formula; space group; case; theory; remark; result; expt.
Ca2SrCl6; P-62m; on the lattice of Ca2SrBr6; HSE06; -; computed smallest direct gap 5.529 eV; -
PtCu2Al; P4/mmm; -; PBEsol; -; formation energy -0.5 eV/atom; -
InSn; P4/mmm; -; r2SCAN+SOC; -; volume 27 Å³/atom; -
MgPt5; Cmmm; +0.75% uniaxial strain parallel to [100]; r2SCAN; -; volume 15 Å³/atom; -
SrAuPdSi2; I-4m2; -; r2SCAN; -; resistivity times mean free path, ρλ (along c) 10.93 10⁻¹⁶ Ω m²; -
ZrZnGa; F-43m; on the lattice of ZrCuGa; LDA; -; "density of states within about 0.2 eV of the Fermi level 0.501 states/eV per atom; mean Fermi velocity 5.060 10⁵ m/s"; -
NbW3Ni2Al6; R3m; -; PET-OMat-S (machine-learned potential); -; bulk modulus 171 GPa; -
LaRu2SiAs; I4mm; (001) in-plane biaxial strain of -1%; MS-B86bl; -; volume 18 Å³/atom; -
LuSbBr6; C2; -; r2SCAN; -; computed band gap 3.4 eV; -
NbCoMo4; Cmm2; -; r2SCAN; doubtful: a missing or small moment may come from starting with too little spin, or none; volume 15 Å³/atom; -
gamma-GaSe; -; -; SOGGA; -; computed smallest direct gap 0.938 eV; band gap 2.0 eV
Pd3Te2; R32; -; r2SCAN; -; "lattice constant a 6.798 Å; lattice constant c 8.065 Å; density 8.866 g/cm³; mean distance to the nearest neighbour 2.682 Å; mean distance from Te to its 6 nearest neighbours 2.684 Å"; Pd3Te2 (Rh3Te2 type, Cmcm): density 9.87 g/cm³ (X-ray density, X-ray diffraction)